a B1 Ni1 W1(013) slab (Pnma) (spin-restricted) was studied in r²SCAN, where its surface energy equals 3.35 J/m^2.

Within r²SCAN, low-cristobalite AlPO4 is found to have a cell volume per atom of 14.7 Å^3/atom. When AlPO4 (P3221) is measured, the volume is 12.88 Å³/atom (298 K, diffraction).

O9 Sr3 Tc1 Ti2 (C2/c) was studied in r²SCAN+U, where its magnetic moment equals 0.00 Bohr magnetons per atom.

Co4 Fe5 Sn1 (R-3m) was studied in r²SCAN, where its largest local moment equals 3.00 μB, its saturation magnetic polarisation Js equals 1.93 T, its Fermi-level spin polarization magnitude equals 18 % and its E(lowest non-FM order) − E(FM) equals 44 meV per magnetic atom.

Ta2VO6 (P42/mnm) was studied in r²SCAN+U, where its magnetic moment equals 0.00 Bohr magnetons per atom.

Within r²SCAN, Ba1 Mo2 O7 (P-1) is found to have a cell volume per atom of 15.0 Å^3/atom.

Ba1 Cu1 Ge2 Rh1 (I-4m2) was studied in r²SCAN+rVV10, where its ρ_calc equals 7.09 g/cm3, its energy relative to competing phases equals 101 meV atom⁻¹, its cohesive energy (E_coh) equals 4.57 eV per atom and its electronic DOS g(EF) equals 0.62 per eV per atom.

Within r²SCAN+rVV10, Li1 Na1 S1 (P63/mmc) is found to have a bulk modulus B of 36 GPa.

As2 Fe4 Lu1 (P42/mnm) was studied in r²SCAN, where its calculated band gap Eg equals 0.00 eV.

As2 Cd1 Sn2 (I41/amd) was studied in r²SCAN+rVV10, where its bulk modulus B equals 53 GPa.

Within r²SCAN, a Na1 S2 V1(101) slab (I-42d) is found to have a surface energy of 0.46 J/m^2.

Within r²SCAN, Ge1 Mn1 N3 Zr1 (P1) is found to have a largest local moment of 3.76 μB, a saturation magnetic polarisation Js of 0.09 T, a Fermi-level spin polarization magnitude of 3 % and an E(lowest non-FM order) − E(FM) of -299 meV per magnetic atom.

Within HSEsol, Cl3 Lu1 Rb1 (P63/mmc) is found to have an enthalpy of formation of -2.01 eV per atom.

a Cs1 F13 Zr3(01-12) slab (R-3m) was studied in r²SCAN+rVV10, where its surface energy equals 0.44 J/m^2.

The (911) surface of Zn2SnSb2 (C2/m) was studied in r²SCAN+rVV10, where its surface energy equals 0.64 J/m^2.

Within r²SCAN, an Al3 Mn2 Th1(20-21) slab (P6/mmm) is found to have a vacuum work function of 3.79 eV.

Ge1 La1 Se3 (P21/c) (spin-restricted) was studied in r²SCAN+rVV10, where its calculated band gap Eg equals 1.79 eV.

BaCuFeF6 (P21/c) was studied in r²SCAN+U, where its ρ_calc equals 5.01 g/cm3 and its energy relative to competing phases equals 74 meV atom⁻¹.

Cd1 Co2 Nb1 P3 (P4/nmm) was studied in r²SCAN+rVV10, where its cell volume per atom equals 14.6 Å^3/atom.

Within r²SCAN, Mo4RhB4 (P-4m2) (remark: the magnetic order is undecided) is found to have a magnetic moment of 0.11 Bohr magnetons per atom.

Within r²SCAN, TiMn2N (I4/mmm) is found to have a ρ_calc of 6.00 g/cm3, an energy relative to competing phases of 37 meV atom⁻¹, a cohesive energy (E_coh) of 4.92 eV per atom and an electronic DOS g(EF) of 0.55 per eV per atom.

Within r²SCAN+U, Ag1 Cr1 Cu1 Fe1 O4 (Pmm2) is found to have a largest local moment of 3.98 μB, a saturation magnetic polarisation Js of 0.00 T and an E(lowest non-FM order) − E(FM) of -22 meV per magnetic atom.

Within r²SCAN+rVV10, As2 Mn5 Pt1 (P4mm) is found to have a cell volume per atom of 14.7 Å^3/atom.

Within GGA-PBEsol, Be8 Co5 Cu3 (Pm-3m) is found to have an enthalpy of formation of -0.28 eV per atom.

CrMoO3 (P-3) was studied in r²SCAN+U, where its magnetic moment equals 0.00 Bohr magnetons per atom.

Within a learned potential, on a structure that the potential relaxed and DFT didn't, Ge1 Re3 (P-6m2) is found to have a mean atomic volume of the structure optimised with a machine-learned potential and not with DFT of 14.56 Å^3/atom, an energy of formation ΔEf from a machine-learned interatomic potential at the geometry optimized with that potential rather than DFT of 0.097 eV per atom and a ML-potential decomposition energy (negative if stable, structure relaxed by the potential and not by DFT) of 105 meV atom⁻¹.

F1 Mg2 Se4 V1 (P-1) was studied in r²SCAN+rVV10, where its magnetic moment equals 0.00 Bohr magnetons per atom.

Mn1 N2 Ta1 (Cm) was studied in r²SCAN, where its ρ_calc equals 10.59 g/cm3, its energy relative to competing phases equals 80 meV atom⁻¹, its cohesive energy (E_coh) equals 6.12 eV per atom and its electronic DOS g(EF) equals 0.08 per eV per atom.

rock-salt AgBr (Fm-3m) was studied in r²SCAN, where its ρ_calc equals 6.44 g/cm3, its energy relative to competing phases equals -54 meV atom⁻¹ and its cohesive energy (E_coh) equals 2.56 eV per atom. Experimentally, it has a density of 6.474 g/cm³ (bromyrite) and a cohesive energy of 119 kcal/mol (six-coordinate structure).

Within r²SCAN, Ge1 Sn2 Sr5 (I4/m) is found to have an enthalpy of formation of -0.69 eV per atom.

Within r²SCAN+rVV10, Mn4 Nb1 Sc1 (R3m) is found to have a magnetic moment of 0.71 Bohr magnetons per atom.

Within r²SCAN, a B2 C2 Ti2 W1(20-23) slab (P-6m2) is found to have a surface energy of 2.70 J/m^2.